Computed values

With PBE, we obtain for an Ag substitutional in hexagonal close-packed cadmium (doped with 6.25% silver and biaxially strained by +2% in the (0001) plane) a length of lattice vector a of 3.096 Å and a mean dopant-site bond length (CN = 12) of 3.133 Å.
Calculations on a neutral Pt vacancy in Fe2PtNi intermetallic (space group Cmmm) (supercell of 32 atoms) with PBEsol yield a D(E) averaged from about 0.4 eV below to about 0.4 eV above EF of 0.841 states/eV per atom, a spin polarization around the Fermi energy of -40.33 %, a M_tot per cell of 51.44 μ_B and a maximum spin magnetic moment on a single atom of 2.760 μ_B.
With LDA, we obtain for the (11-20) face of ordered PbSe0.5Te0.5 (space group R-3m) (thickness t = 8.8 Å) a mean nearest-neighbour (NN) spacing of 2.877 Å, a film thickness (nucleus to nucleus) of 6.818 Å and a shortest interatomic distance of 2.831 Å.
Calculations on a Si-on-Al substitution in ordered AlP0.5Sb0.5 (space group P-4m2) (substituted fraction x = 1/16) with PBE (remark: doubtful: the moment doesn't fit the electron count, so bands are partly filled on this k-mesh) yield a M_tot per cell of 0.703 μ_B and a maximum spin magnetic moment on a single atom of 0.072 μ_B.
With r2SCAN, we obtain for a neutral Ge vacancy (next to 1 C) in Ge3C (space group R3m) (28-atom cell, Ge-rich growth conditions) an energy of formation of 0.23 eV.
Calculations on Ni2MnFe intermetallic (space group P4/mmm) with WC yield a calculated bandgap of 0.00 eV.
Calculations on the (10-10) face of hcp zinc (space group P63/mmc) (thickness t = 6.8 Å) with PBEsol yield a WF of 4.50 eV. Experiment gives Zn (P63/mmc) a work function of 4.11 eV (contact potential difference).
With PET-MAD-S 1.6 (machine-learned potential), we obtain for the zirconium molybdenum tungsten nitride ZrMoWN3 (space group Cmc21) a formation energy per atom of -0.80 eV/atom.
With SevenNet-l3i5 (machine-learned potential), we obtain for Cl substituting for O (next to 1 Si and 2 Sn) in Sn3SiO8 (space group Cmmm) (1 in 16) a substitution energy E_sub of 3.15 eV.
With r2SCAN, we obtain for a Zn-on-In substitution in ordered In0.5Al0.5N (space group R3m) (substituted fraction x = 1/7) a substitution energy E_sub of 0.91 eV.
Calculations on the (10-10) face of scandium indium nitride Sc2InN3 (space group P-3m1) (thickness t = 5.6 Å) with PBEsol yield a WF of 2.96 eV.
With LDA, we obtain for the (010) surface of marcasite FeTe2 (space group Pnnm) (15.2 Å film) (remark: doubtful) a surface formation energy of 1.20 J/m2.
With PBEsol, we obtain for Sn2GeN4 (space group P21/m) a density of 5.728 g/cc, a mean nearest-neighbour (NN) spacing of 1.923 Å, a length of lattice vector a of 8.523 Å, a b-axis lattice constant of 3.310 Å, a lattice parameter c of 8.609 Å and a lattice angle β of the conventional cell of 119.1 degrees.
Calculations on a two-dimensional structure of gallium(II) sulfide (space group R3m) (1-layer) with r2SCAN yield a calculated smallest direct gap of 3.194 eV. Experimentally, bulk GaS (P63/mmc) has a smallest direct gap of 3.05 eV.
Calculations on the (110) face of L10 CoNi (space group P4/mmm) (thickness t = 10.3 Å) with LDA yield a net spin moment of 1.19 μB/atom.
Calculations on a two-dimensional structure of HfSnS2Se2 with PBEsol yield a WF of 6.12 eV.
Calculations on In5N2P2As (space group I-4m2) with PBEsol yield a length of lattice vector a of 3.944 Å and a lattice parameter c of 27.58 Å.
Calculations on ZrTiSi2O8 (space group P-4m2) with rigid-ion Morse (force field) yield an energy of mixing ΔE_mix (reference states: TiSiO4 and ZrSiO4, both in space group F-43m) of 11.17 meV/atom.
With PBEsol, we obtain for the (001) face of RhCo intermetallic (space group C2/m) (thickness t = 15.8 Å) a D(E) averaged from about 0.2 eV below to about 0.2 eV above EF of 1.396 states/eV per atom, a spin polarization around the Fermi energy of -12.67 % and a maximum spin magnetic moment on a single atom of 1.900 μ_B.
With PBEsol, we obtain for the (110) face of lanthanum iridium phosphide LaIrP (space group I41md) (thickness t = 5.8 Å) a WF of 3.29 eV.
Calculations on the (100) face of CaMnBi2 intermetallic (space group P4/nmm) (thickness t = 4.6 Å) with PET-OMat-S (machine-learned potential) (remark: not the ground state) yield a surface formation energy of 0.42 J/m2.
Calculations on a Sr-on-Ca substitution in 6R-calcium disilicide (space group R-3m) (substituted fraction x = 1/8) with PBEsol yield a length of lattice vector a of 3.863 Å, a lattice parameter c of 30.07 Å, a mean dopant-site bond length (CN = 7) of 3.099 Å and a ΔV_atom/V_atom of 1.380 %.
Calculations on ordered LiSe0.75S0.25 (space group P3m1) with LDA yield an energy of mixing ΔE_mix (reference states: LiS and LiSe, both in space group P63/mmc) of 8.070 meV/atom.
With r2SCAN, we obtain for a neutral Zn vacancy (4-fold site) in zinc tin oxide Zn2Sn3O8 (space group P63mc) (supercell of 26 atoms) an average outward displacement of the defect's nearest neighbors of 0.124 Å and a maximum atomic displacement in the host lattice of 0.165 Å.
With PBE, we obtain for ordered Si0.5Ge0.5 (space group I-4m2) a calculated bandgap of 0.48 eV. As measured, Si0.5Ge0.5 (alloy, amorphous) has an optical gap of 1.45 eV (film, hydrogenated a-Si,Ge:H, about 50 at.% Ge, glow discharge, Tauc plot).
Calculations on A15 Ta3Sb with LAK yield a cell volume per atom of 19.0 Å^3/atom. Measurements on it find a volume of 18.24 Å³/atom (diffraction).
With SevenNet-l3i5+D3(BJ) (machine-learned potential), we obtain for the (010) face of M-yttrium tantalate (thickness t = 5.5 Å) a surface formation energy of 1.53 J/m2.
With r2SCAN+rVV10, we obtain for a neutral Ni vacancy (site 2 of 2) in magnesium nickel oxide MgNiO2 (space group C2/m) (supercell of 24 atoms) a M_tot per cell of 8 μ_B and a maximum spin magnetic moment on a single atom of 1.627 μ_B.
Calculations on ScAlO3 (space group R3c) with PBE yield a B0 of 180 GPa. When ScAlO3 (orthorhombic perovskite, Pnma) is measured, the bulk modulus is 218 GPa (298 K).
Calculations on a B-on-C substitution (site 2 of 4) in NbSi3C4 (space group P3m1) (substituted fraction x = 1/16) with PBEsol yield a substitution energy E_sub of 0.85 eV.
With PBE, we obtain for the scandium bismuth aluminum oxide Sc2BiAlO6 (space group R-3) an elastic stiffness coefficient c33 of 209.5 GPa, an elastic stiffness coefficient c44 of 50.19 GPa, a highest Γ-point phonon frequency of the simulation cell of 619.7 cm⁻¹, a VRH Poisson's ratio of 0.286, a polycrystalline longitudinal elastic wave velocity vl of 6.483 km s⁻¹ and a shear sound speed (polycrystalline) of 3.551 km s⁻¹.
With r2SCAN, we obtain for a neutral Li vacancy (site 1 of 2) in lithium peroxide (space group P-62m) (36-atom cell, Li-rich growth conditions) (remark: doubtful: it includes the strain energy of another functional's geometry) an energy of formation of 3.75 eV.